First-principles data

crystal & space group & theory & result & lab value \\
\hline
Ge1 O2 & I-43m, cubic & r2SCAN & density 2.89 g/cm³; ΔE vs. competing phases 96 meV per atom; cohesive energy per atom 4.91 eV per atom & Ge1 O2 (amorphous): density 3.62 g/cm³; Ge1 O2 (tetragonal, P42/mnm): cohesive energy 4.9919 eV per atom (0 K) \\
B4 Co1 Th1 & P4/mmm, tetragonal & r2SCAN & ΔE vs. competing phases -28 meV per atom; Fermi-level density of states 0.31 per eV per atom & - \\
tetragonal LiYO2 & - & PBE & atomic volume 13.0 Å3/atom & LiYO2 (P21/c): volume 12.87 Å³/atom (diffraction) \\
Hg2 I6 Pt1 & P-1, triclinic & optB86b-vdW & magnetic moment 0.00 Bohr magnetons per atom & - \\
C2 Fe1 O6 Tl1 & R-3, rhombohedral & r2SCANh & atomic volume 12.9 Å3/atom & - \\
LuOsB4 & Pbam & r2SCAN & magnetic moment 0.00 Bohr magnetons per atom & - \\
Mg1 Pd2 Zn1 & I4/mmm, tetragonal & r2SCAN & magnetic moment 0.00 Bohr magnetons per atom & - \\
Fe1 Hf1 O3 & Cc, monoclinic & r2SCAN+U & highest magnetic moment on any atom 3.39 Bohr magnetons; magnetisation μ0M 0.00 T; energy of the lowest non-ferromagnetic order relative to the ferromagnetic state -22 meV per magnetic atom & - \\
Cu2Te & R-3m & rev-vdW-DF2 & atomic volume 19.0 Å3/atom & - \\
Mn2 Rh4 Sb3 Ti1 & Imm2, orthorhombic & r2SCAN+rVV10 & magnetic moment 0.91 Bohr magnetons per atom & - \\
As1 Mn2 Na1 Te1 & P3m1, trigonal & r2SCAN+rVV10 & ΔHf -0.63 eV per atom & - \\
Pd3PbSbS2 & R-3m & r2SCAN & ΔHf -0.42 eV per atom & - \\
Ir1 S2 & P-3m1, trigonal & r2SCAN & density 8.04 g/cm³; ΔE vs. competing phases 142 meV per atom; cohesive energy per atom 4.72 eV per atom; Fermi-level density of states 0.47 per eV per atom & Ir1 S2 (Pnma): cohesive energy 4.77 eV per atom; Ir1 S2 (orthorhombic, Pnma): density 8.43 g/cm³ \\
Ni7 Te1 Zn2 & P4/nmm, tetragonal & PBE & density 8.06 g/cm³; ΔE vs. competing phases -1 meV per atom; cohesive energy per atom 3.94 eV per atom; Fermi-level density of states 1.09 per eV per atom & - \\
MnO(OH) & P21 & r2SCAN+rVV10 & highest magnetic moment on any atom 3.18 Bohr magnetons; magnetisation μ0M 0.00 T; energy of the lowest non-ferromagnetic order relative to the ferromagnetic state -31 meV per magnetic atom & - \\
Ir1 La3 Si1 & Pmc21, orthorhombic & PBE & ΔHf -0.61 eV per atom & - \\